Simulation summary

Calculations on a neutral H interstitial in Cd2Zn2SSe3 (space group P3m1) (32-atom cell) with mBEEF yield a calculated largest spacing between adjacent energy levels near the Fermi level of 1.562 eV and a calculated ε(lowest unoccupied) − ε(highest occupied) of 0.000 eV.

With HSE06, we obtain for C substituting for O (site 2 of 4) in CaGa4O7 (space group C2/c) (3.57% C) a calculated largest spacing between adjacent energy levels near the Fermi level of 3.405 eV, a calculated ε(lowest unoccupied) − ε(highest occupied) of 3.405 eV, a total magnetic moment per cell of 2 μ_B and a largest single-site spin moment (m_max) of 1.083 μ_B.

In experiments on undoped Y4Ba3O9 (R3), the band gap is 5.59 eV (powder, diffuse reflectance). Calculations on an Er substitutional on Y (site 2 of 4) in Y4Ba3O9 (space group R3, #146) (1 in every 8 substituted) with HSE06 (remark: doubtful) yield a calculated largest spacing between adjacent energy levels near the Fermi level of 4.934 eV.

Calculations on a S substitutional on O (next to 3 Cd and 1 Zn) in ZnCd2O3 (space group Imm2, #44) (dopant: S, 16.7%) with r²SCANh (remark: doubtful: differences from other cells or methods may come from unequal k-meshes, smearings or other settings) yield a calculated largest spacing between adjacent energy levels near the Fermi level of 1.103 eV and a calculated ε(lowest unoccupied) − ε(highest occupied) of 1.103 eV.

With HSE06, we obtain for HgCu2GeS2Se2 (space group C2, #5) a calculated largest spacing between adjacent energy levels near the Fermi level of 0.849 eV and a calculated ε(lowest unoccupied) − ε(highest occupied) of 0.849 eV.

In experiments on undoped InSe (P63/mmc), the band gap is 1.28 eV. Calculations on a Fe substitutional on In in β-InSe (space group P63/mmc, #194) (1 in every 16 substituted) with r²SCAN+D3(BJ) yield a calculated largest spacing between adjacent energy levels near the Fermi level of 0.264 eV and a calculated ε(lowest unoccupied) − ε(highest occupied) of 0.264 eV.

With HSE06, we obtain for a neutral vacant Pd site in PdRb2F3Br (space group Amm2, #38) (supercell of 28 atoms) a calculated largest spacing between adjacent energy levels near the Fermi level of 1.617 eV, a calculated ε(lowest unoccupied) − ε(highest occupied) of 1.236 eV, a total magnetic moment per cell of 2 μ_B and a largest single-site spin moment (m_max) of 0.515 μ_B.

Calculations on Ag3SbS2Se2 (space group C2, #5) with HISS+SOC (remark: doubtful) yield a calculated largest spacing between adjacent energy levels near the Fermi level of 1.244 eV.

Calculations on a C substitutional on N (site 4 of 7) in Al2B5N7 (space group R3m, #160) (dopant: C, 3.57%) with r2SCAN yield a calculated largest spacing between adjacent energy levels near the Fermi level of 3.080 eV and a calculated ε(lowest unoccupied) − ε(highest occupied) of 0.000 eV.

Calculations on a neutral vacant Se site (site 1 of 2) in Sn3TiS6Se2 (space group P3m1, #156) (supercell of 36 atoms) with HISS (remark: doubtful: the cells may differ in a second way, such as a distortion that only some of them made, so their differences needn't come from the stated change) yield a calculated largest spacing between adjacent energy levels near the Fermi level of 1.103 eV and a calculated ε(lowest unoccupied) − ε(highest occupied) of 1.103 eV.

With HSE06, we obtain for a neutral Te interstitial in Sn2BaTe3 (space group Pmc21, #26) (supercell of 24 atoms) a calculated largest spacing between adjacent energy levels near the Fermi level of 0.842 eV and a calculated ε(lowest unoccupied) − ε(highest occupied) of 0.842 eV.

Calculations on a neutral Ca interstitial in CaGeO3 (space group C2/c, #15) (supercell of 40 atoms) with GW (G0W0 from PBE) yield a calculated largest spacing between adjacent energy levels near the Fermi level of 4.426 eV and a calculated ε(lowest unoccupied) − ε(highest occupied) of 4.426 eV.

Calculations on Ni substituting for Zn in ilmenite-type ZnSiO3 (space group R-3) (1 in 8) with B1WC yield a calculated largest spacing between adjacent energy levels near the Fermi level of 4.696 eV, a calculated ε(lowest unoccupied) − ε(highest occupied) of 4.696 eV, a total magnetic moment per cell of 2 μ_B and a largest single-site spin moment (m_max) of 1.681 μ_B.

With PBEsol, we obtain for a neutral vacant O site (site 1 of 3) in BiBaBO4 (space group P-1, #2) (supercell of 28 atoms) a calculated largest spacing between adjacent energy levels near the Fermi level of 1.731 eV and a calculated ε(lowest unoccupied) − ε(highest occupied) of 1.731 eV.

Calculations on a Rb substitutional on Ba (site 2 of 2) in W2Ba3O9 (space group R-3m, #166) (1 in every 6 substituted) with PBEsol yield a calculated largest spacing between adjacent energy levels near the Fermi level of 2.816 eV and a calculated ε(lowest unoccupied) − ε(highest occupied) of 0.000 eV.

Calculations on a Cl substitutional on Se in TaCu2LiSe4 (space group P-42m, #111) (1 in every 16 substituted) with PBEsol yield a calculated largest spacing between adjacent energy levels near the Fermi level of 1.211 eV and a calculated ε(lowest unoccupied) − ε(highest occupied) of 0.000 eV.